## GeSb2SeTe3, two-dimensional crystal, under an in-plane biaxial strain of +1%
HSE06@PBE results
calculated lowest direct band-gap energy E_dir: 0.736 eV

## IrMgBa2O6 (Fm-3m)
PW91 results
maximum atom-resolved spin moment: 1.277 Bohr magnetons

## HfGeSi2O8 (C2)
SevenNet-0 (machine-learned potential) results
heat of formation: -2.7 eV/atom

## bismuth(I) bromide (BiBr) (C2/m)
r2SCAN+D3(BJ) results
mean distance d_avg of the 2 nearest atoms from the Br site: 2.918 Å

## grattarolaite (Fe3PO7) (R3m), -2.25% biaxial strain in the (0001) plane
PBE results
remark: not the ground state
net magnetic moment μ: 1.4 Bohr magnetons per atom

## SnCdSe2 (R-3m)
r2SCAN results
density: 6.402 g/cm³
nearest-neighbor distance averaged over all atoms: 2.903 Å
lattice parameter a: 4.166 Å
unit-cell edge length c: 20.14 Å
mean distance d_avg of the 6 nearest atoms from the Cd site: 2.872 Å

## hcp Pt (P63/mmc)
EAM (force field) results
atomic volume: 15 Å^3/atom
expt.: Pt (Fm-3m): volume 15.08 Å³/atom (diffraction)

## lead scandium tantalum oxide (Pb2ScTaO6) (P4/mmm), under an applied pressure of 2 GPa
r2SCAN results
remark: doubtful
electron effective mass: 0.47 m0